DFT-HSE06 predicts that NiCu2Al(11-20) surface [R3m] (d_slab = 3.9 Å) has a computed band gap of 0.0 eV.
DFT-r2SCAN gives In2Al3P4Sb(11-20) surface [R3m] (d_slab = 6.1 Å) an E_vac − E_VBM of 5.3 eV.
PET-OMAD-S (machine-learned potential) gives a neutral Al-on-Ga antisite (site 2 of 3) in Ga3Al3P5Sb [P3m1] (36-atom cell, from the pure elements) an energy of formation of 0.0 eV.
DFT-r2SCAN predicts that the neutral Cs vacancy (VCs) in CsRbC2 [Pnma] (32-atom supercell) has a computed largest eigenvalue gap in the neighborhood of the Fermi level of 3.780 eV and a computed gap between the highest occupied and lowest unoccupied levels of 0.000 eV.
rev-vdW-DF2 predicts that IrPtSi [F-43m] has a N(E) within ~0.4 eV of E_F of 0.323 states/eV per atom.
r²SCAN+SOC predicts that Hf2Ir5Pt [Pbam] has a N(E) within ~0.4 eV of E_F of 0.573 states/eV per atom.
DFT-HSE06 gives ScRu3Sn2 [P-3m1] a N(E) within ~0.4 eV of E_F of 0.238 states/eV per atom.
DFT-r2SCAN gives an As dopant on a S site (AsS) (site 2 of 2) in a sheet of Mo2S2SeTe (doped with 25% arsenic) an out-of-plane distance between the outermost atoms of 3.624 Å, a mean distance between the dopant and its 3 nearest neighbours of 2.501 Å and a per-atom area change ΔA/A_0 of 3.163 %.
PET-MAD-S 1.6 (machine-learned potential) predicts that Ti4In [Immm] (remark: without LO-TO splitting) has a highest phonon wavenumber at q = 0 (without LO–TO splitting) of 237 cm⁻¹.
MACE-MPA-0 (machine-learned potential) predicts that Sr3NiAg [C2/m] has an atomic volume of 36 Å³/atom.
DFT-r2SCAN gives F substituting for O in rutile GeO2 [P42/mnm] (6.25% F) a lattice constant a of 4.463 Å, a c-axis length of 2.924 Å, a mean distance between the dopant and its 3 nearest neighbours of 2.074 Å and a ΔV_atom/V_atom of 3.827 %.
DFT-PBEsol gives Ir4CuAl5(110) surface [P4/mmm] (d_slab = 6.3 Å) a work function φ of 5.0 eV.
DFT-HSE06 gives Ti2Pd2GaBi(110) surface [I-42d] (d_slab = 6.5 Å) (remark: doubtful: the run may have ended in a false, metastable or unconverged electronic or spin state) a computed band gap of 0.0 eV.
SevenNet-0 (machine-learned potential) predicts that VPd2Cu [P4/mmm] has a lowest q = 0 optical phonon frequency ν_opt (minus sign if imaginary) of 78.77 cm⁻¹.
DFT-HSE06 gives a Zn dopant on a Ni site (ZnNi) in Ti3Ni4Ge2Si2 [C2/m] (on 1 of 12 sublattice sites) a computed gap between the highest occupied and lowest unoccupied levels of 0.000 eV.
r²SCAN+SOC predicts that a Hg dopant on an Al site (HgAl) (next to 7 Al and 5 W) in W2MoAl8 [C2/m] (on 1 of 24 sublattice sites) (remark: doubtful: the average over energy may be far from the value at the Fermi level itself, and can even change the other way) has a N(E) within ~0.4 eV of E_F of 0.199 states/eV per atom.
r²SCAN+D3(BJ)-ATM predicts that Sc5As4Se(110) surface [I4/m] (d_slab = 18.1 Å) has a γ_surf of 1.4 J m⁻².
When bulk U2RhC2 (I4/mmm) is measured, the band gap is 0 eV (a metal, no gap). DFT-PBEsol gives U2RhC2(001) surface [I4/mmm] (d_slab = 12.3 Å) a computed band gap of 0.0 eV.
DFT-r2SCAN predicts that a neutral H interstitial in KAt [Fm-3m] (32-atom cell) has a largest displacement magnitude among host-lattice atoms of 0.059 Å.
r²SCAN+D3(BJ) predicts that Ru substituting for Ga (site 2 of 3) in In5Ga3P5Sb3 [P1] (1 in 6) (remark: doubtful: the moment doesn't fit the electron count, so bands are partly filled on this k-mesh) has a net spin magnetization integrated over the cell of 0.889 μB and a largest local magnetic moment (spin contribution) of 0.398 μB.
vdW-DF2 gives Ta4Ir(110) surface [I4/m] (d_slab = 10.1 Å) a work function φ of 3.5 eV.
DFT-r2SCAN gives the neutral Zr vacancy (VZr) in ZrNi2Cu [I4/mmm] (32-atom supercell) a N(E) within ~0.4 eV of E_F of 0.478 states/eV per atom.
DFT-PBEsol gives a P dopant on a B site (PB) in beta-WB [Cmcm] (doped with 7.14% phosphorus) a N(E) within ~0.4 eV of E_F of 0.386 states/eV per atom.
DFT-HSE06 gives a neutral Nb vacancy in NbWRuCo5 [Pmm2] (32-atom cell, from the pure elements) (remark: doubtful: it includes the strain energy of another functional's geometry) an energy of formation of 4.8 eV.
r²SCAN+rVV10 gives a Fe dopant on a Mn site (FeMn) in TiMn2 [Fd-3m] (on 1 of 16 sublattice sites) (remark: doubtful) a substitutional energy of -1.2 eV.
DFT-HSE06 gives an In dopant on a Pd site (InPd) (site 2 of 4) in NbPd9Al2 [P4/mmm] (on 1 of 36 sublattice sites) a N(E) within ~0.4 eV of E_F of 0.148 states/eV per atom.
DFT-HSE06 gives Y3Au2Ga [P4/mmm] a B_0 of 80 GPa.
DFT-PBEsol predicts that Sb substituting for Sn in Sc3BSn [R-3m] (1 in 7) has a computed gap between the highest occupied and lowest unoccupied levels of 0.000 eV.
DFT-HSE06 gives Pb3CdS4(100) surface [Imm2] (d_slab = 8.1 Å) a computed band gap of 2.3 eV.
PET-OMAD-S (machine-learned potential) gives IrAl3(001) surface [Cmcm] (d_slab = 16.9 Å) a γ_surf of 1.9 J m⁻².
DFT-HSE06 predicts that the neutral Sr vacancy (VSr) in SrMgPt2Si2 [P-3m1] (54-atom supercell) has a N(E) within ~0.4 eV of E_F of 0.327 states/eV per atom.
DFT-r2SCAN gives a F dopant on a B site (FB) in AlB2-type MoB2 (on 1 of 16 sublattice sites) a substitutional energy of 1.5 eV.